DFT results

VGaS2Se2 (P2/m, #10)
functional: DFT (LDA)
magnetic moment: 0.00 μB/atom

rutile CrO2, ε = +1.5% along [001], all other strain components zero
functional: PBEsol+U
magnetic moment: 0.67 μB/atom
experiment: unstrained CrO2 (P42/mnm): saturation moment per atom = 0.677 μB

half-Heusler MnNiSb
functional: DFT-PBE
magnetic moment: 1.33 μB/atom
experiment: saturation moment per atom = 1.283 μB

CrPI (P-6m2, #187), with the lattice vectors of MoPI
functional: LDA (VWN)
magnetic moment: 0.52 μB/atom

AlPtCoTi (Pmmm, #47)
functional: DFT (r2SCAN)
magnetic moment: 0.33 μB/atom

beta-Co
functional: DFT (LDA)
magnetic moment: 1.58 μB/atom
experiment: net moment = 1.75 μB/atom (extrapolated to 0 K, by extrapolation from cubic alloys)

V3LiRb2F12 (R-3m, #166)
functional: DFT (r2SCAN)
magnetic moment: 0.33 μB/atom

Mn2BaSb2 (I4/mmm, #139), under uniaxial strain of +1.2% in the [110] direction
functional: DFT-PBE
remark: not the ground state
magnetic moment: 1.48 μB/atom

Ti3Cr3Al2C4 (P-3m1), on the lattice of Ti3Ta3Al2C4
functional: DFT-PBEsol
magnetic moment: 0.25 μB/atom

SnMn3 (P6_3/mmc, #194), FM state
functional: DFT (r2SCAN)
magnetic moment: 2.18 μB/atom

CuMnZr2F11 (C2/m)
functional: PBE+U
magnetic moment: 0.33 μB/atom

brucite-type H2CoO2, +1.6% biaxial strain parallel to (0001)
functional: rev-vdW-DF2
magnetic moment: 0.60 μB/atom

ZnCoFeSi (F-43m, #216), under an applied pressure of 6 GPa
functional: DFT-PBE
magnetic moment: 0.87 μB/atom

spinel Cr2MgS4, under an applied pressure of 5 GPa
functional: DFT-PBE
magnetic moment: 0.86 μB/atom

Fe2HgF6 (P42/mnm)
functional: DFT (r2SCAN)
magnetic moment: 0.00 μB/atom

VMoS4 (P-3m1, #164)
functional: PBE+D3(BJ)
magnetic moment: 0.13 μB/atom